Simulation summary

- SnIn2Cu3Au3Pd3 [P-1]: HSE06 hybrid DFT V/N 16.3 Å3/atom
- ordered Cd0.5Hg0.5O [P63/mmc]: r2SCAN meta-GGA V/N 16.4 Å3/atom [measured: Cd0.5Hg0.5O (C2/m): volume 15.04 Å³/atom (diffraction)]
- AuSn2 [R-3m]: DFT (PBEsol) V/N 24.8 Å3/atom [measured: AuSn2 (Pbca): volume 23.88 Å³/atom (diffraction)]
- SiGeO4 [Cc]: r2SCAN meta-GGA V/N 15.5 Å3/atom
- ZnAu2MgBa [F222]: DFT (PBEsol) V/N 23.1 Å3/atom
- RhAsSe [P213]: TM V/N 17.5 Å3/atom
- KCN [Pmmn]: optB88-vdW V/N 21.8 Å3/atom
- AgCuRu2 [Pmmm]: DFT-LDA V/N 13.5 Å3/atom
- Al2Rh3Fe [P4/mmm], +3% uniaxial strain along [100]: optPBE-vdW V/N 13.7 Å3/atom
- SnZn2Ag4GeS8 [P1]: HSE06 hybrid DFT V/N 22.6 Å3/atom
- InIrFeHf [F-43m], +2.4% biaxial strain in the (110) plane: PET-MAD-S 1.6 (machine-learned potential) V/N 16.4 Å3/atom
- Ga2Al4AsSb5 [P3m1]: r2SCAN meta-GGA V/N 28.1 Å3/atom
- Ca2SrO3 [P-3m1], at 12 GPa: rigid-ion Morse (force field) V/N 13.4 Å3/atom
- PtLaAsF [P4/nmm]: r2SCAN meta-GGA V/N 18.1 Å3/atom
- AuMgRbS2 [Cmme]: r2SCAN meta-GGA V/N 25.8 Å3/atom
- SnGaKS4 [I-4], +0.75% biaxial strain in the (001) plane: rev-vdW-DF2 V/N 28.3 Å3/atom
- IrPt3Si2 [P-4m2]: HSE06 hybrid DFT V/N 15.0 Å3/atom
- Ru3Ta4 [P6/mmm]: r2SCAN meta-GGA V/N 16.3 Å3/atom
- Au2ReTi3 [P4/mmm]: DFT (PBEsol) V/N 16.0 Å3/atom
- Ru2CaGeP [Fmm2]: HSE06 hybrid DFT V/N 16.8 Å3/atom
- GaInZnSe2STe [P1]: HSE06 hybrid DFT V/N 27.2 Å3/atom
- WC-type NbN: OFR2 V/N 10.8 Å3/atom [measured: volume 10.44 Å³/atom (diffraction)]
- LaVO4 [Pban]: SOGGA V/N 13.0 Å3/atom [measured: LaVO4 (P21/c): volume 13.91 Å³/atom (diffraction)]
- Sn3In7 [C2/m]: HSEsol V/N 25.7 Å3/atom